{"formula": "Rb13Fe4O17", "sg": "P-1", "xc": "r²SCAN+U", "maximum local moment m_max [μB]": 2.35, "magnetic polarization J [T]": 0.19, "energy of the lowest non-ferromagnetic order relative to the ferromagnetic state [meV per magnetic atom]": 1}
{"formula": "CoSbF6", "sg": "P2", "xc": "r²SCAN+U", "maximum local moment m_max [μB]": 2.58, "magnetic polarization J [T]": 0.00, "energy of the lowest non-ferromagnetic order relative to the ferromagnetic state [meV per magnetic atom]": -1}
{"formula": "CsZrCl3", "sg": "P63/mmc", "xc": "r²SCAN+rVV10", "maximum local moment m_max [μB]": 0.49, "magnetic polarization J [T]": 0.00, "energy of the lowest non-ferromagnetic order relative to the ferromagnetic state [meV per magnetic atom]": -2}
{"formula": "Fe3O4", "sg": "I212121", "observed": "Fe3O4 (Fd-3m): ordered moment 3.6 μB (single crystal, for Fe, 298 K, B (octahedral) site, possibly 1.2% Ti, room temperature uncertain), saturation magnetisation 0.603 T (bulk value)", "xc": "r²SCAN+U", "maximum local moment m_max [μB]": 3.94, "magnetic polarization J [T]": 0.61, "energy of the lowest non-ferromagnetic order relative to the ferromagnetic state [meV per magnetic atom]": -183.5}
{"formula": "Pt2CoGa", "sg": "P4/mmm, tetragonal", "xc": "DFT (r2SCAN)", "maximum local moment m_max [μB]": 2.09, "magnetic polarization J [T]": 0.00, "magnitude of the spin polarization at the Fermi level [%]": 0.0, "energy of the lowest non-ferromagnetic order relative to the ferromagnetic state [meV per magnetic atom]": -230.7}
{"formula": "VO2", "sg": "Pmn21", "xc": "DFT (PBE)", "maximum local moment m_max [μB]": 0.64, "magnetic polarization J [T]": 0.00, "magnitude of the spin polarization at the Fermi level [%]": 0.0, "energy of the lowest non-ferromagnetic order relative to the ferromagnetic state [meV per magnetic atom]": -14}
{"formula": "manganese monoxide", "sg": "Pmn21, orthorhombic", "observed": "MnO (rocksalt with rhombohedral distortion below the Neel temperature, Fm-3m): ordered moment 4.892 μB (for Mn)", "xc": "r²SCAN+U", "maximum local moment m_max [μB]": 4.00, "magnetic polarization J [T]": 0.00, "energy of the lowest non-ferromagnetic order relative to the ferromagnetic state [meV per magnetic atom]": -158}
{"formula": "NaMnTe2", "sg": "Pc, monoclinic", "xc": "DFT (r2SCAN)", "maximum local moment m_max [μB]": 4.22, "magnetic polarization J [T]": 0.00, "magnitude of the spin polarization at the Fermi level [%]": 0.0, "energy of the lowest non-ferromagnetic order relative to the ferromagnetic state [meV per magnetic atom]": -9}